Within DFT (PBE), the (001) surface of FeB-type MnB (space group Pnma) (6.2 Å film) is found to have a workfunction of 4.74 eV. a RuTiGe(001) slab (space group P4/nmm) (thickness t = 6.1 Å) was studied in DFT (PBEsol), where its workfunction equals 3.78 eV. A 2D form of NiPtSe2 (space group R3m) (2-layer stack) was studied in DFT-LDA (remark: doubtful), where its workfunction equals 5.27 eV. a MoSi2-type CuHf2(100) slab (thickness t = 7.8 Å) was studied in DFT (PBEsol), where its workfunction equals 3.57 eV. Within DFT (PBE), a MoWC(010) slab (space group P21212) (thickness t = 7.8 Å) is found to have a workfunction of 3.82 eV. Within vdW-DF-C09, a 2D form of 2H-TaS2 (space group P63/mmc) (1L nanosheet) is found to have a workfunction of 6.09 eV. Measurements on TaS2 (P63/mmc) find a work function of 5.6 eV. Within DFT (PBE), an ordered PtGe0.5Si0.5(100) slab (space group Pmn21) (thickness t = 5.4 Å) is found to have a workfunction of 4.74 eV. Within DFT (PBEsol), a Ga2Sc2Mg(100) slab (space group P4/mbm) (thickness t = 7.2 Å) is found to have a workfunction of 3.71 eV. Within DFT-LDA, a tetragonal LaC2(001) slab (space group I4/mmm) (thickness t = 13.1 Å) is found to have a workfunction of 4.30 eV. A 2D form of 1T-VTe2 (space group P-3m1) (3-layer stack) was studied in DFT-LDA (remark: doubtful), where its workfunction equals 4.94 eV. Experimentally, VTe2 (P-3m1) has a work function of 4.7 eV (film, 1 layer, (001) face, 300 K, synchrotron photoemission). A 2D form of GeSb2SeTe3 (space group R3m) (2-layer stack) was studied in rev-vdW-DF2 (remark: doubtful), where its workfunction equals 5.24 eV. a MoPAs(010) slab (space group Cmc21) (thickness t = 17.3 Å) was studied in DFT (PBE), where its workfunction equals 4.74 eV. an AlYSi(100) slab (space group Cmcm) (thickness t = 6.0 Å) was studied in r2SCAN meta-GGA, where its workfunction equals 3.46 eV. A thin film exposing the (110) face of NiPtSi2 (thickness ~9 Å, Ir replacing the outermost Ni atoms) was studied in DFT-LDA, where its workfunction equals 5.25 eV. Within DFT (PBEsol), a MoW2Ge2Si4(100) slab (space group Fmm2) (thickness t = 6.9 Å) is found to have a workfunction of 4.39 eV. The (11-20) surface plane of millerite (NiS) (space group R3m) (thickness t = 14.1 Å) was studied in r2SCAN meta-GGA, where its workfunction equals 5.47 eV. Within DFT-LDA, the (010) surface of Zr3CN2 (space group Immm) (9.2 Å film) is found to have a workfunction of 2.67 eV. a Ga2PtFe(110) slab (space group P4/mmm) (thickness t = 4.2 Å) was studied in DFT-LDA (remark: doubtful), where its workfunction equals 4.96 eV. Within DFT (PBE), a CsCl-type ZnAu(110) slab (thickness t = 13.5 Å) is found to have a workfunction of 4.86 eV. Within DFT (PBEsol), the (11-20) surface of Ag2CuAl (space group P3m1) (5.7 Å film) is found to have a workfunction of 4.22 eV. a CuAgHf4(100) slab (space group C2/m) (thickness t = 17.0 Å) was studied in DFT-LDA, where its workfunction equals 3.56 eV. Within DFT (PBEsol), I replacing Se (I_Se) (next to 2 Sn and 1 Ti) in a sheet of SnTiZrSe6 (16.7% I doping) (remark: doubtful) is found to have a workfunction of 5.31 eV. A 2D form of VPBr (space group P63mc) (2-layer stack) was studied in DFT-LDA (remark: doubtful), where its workfunction equals 4.15 eV. a Cr2Nb2CN(110) slab (space group P4mm) (thickness t = 6.4 Å) was studied in DFT (PBEsol) (remark: doubtful), where its workfunction equals 4.13 eV. Within DFT (PBE), a C11b AlCr2(110) slab (space group I4/mmm) (thickness t = 8.4 Å) (remark: doubtful) is found to have a workfunction of 4.87 eV. A 2D form of ReMoS4 (space group Pmmn) (1L nanosheet) was studied in DFT (PBE), where its workfunction equals 4.51 eV. Within DFT (PBE), a Hf4ScN5(001) slab (space group I4/m) (thickness t = 9.0 Å) is found to have a workfunction of 2.15 eV. a face-centered cubic Al(111) slab (thickness t = 14.0 Å) was studied in r2SCAN meta-GGA, where its workfunction equals 4.05 eV. When it is measured, the work function is 4.26 eV ((111) face). Within DFT (PBEsol), the (11-20) surface of TiMoN2 (space group P-6m2) (5.2 Å film) is found to have a workfunction of 3.31 eV. Within DFT-LDA, an In4Cu(110) slab (space group Ccce) (thickness t = 10.9 Å) is found to have a workfunction of 4.33 eV. a TiW2Ta2C5(110) slab (space group I4/mmm) (thickness t = 6.6 Å) was studied in r2SCAN meta-GGA, where its workfunction equals 3.80 eV. a Co2Mn(0001) slab (space group P-3m1) (thickness t = 17.6 Å) was studied in WC (remark: doubtful), where its workfunction equals 4.68 eV.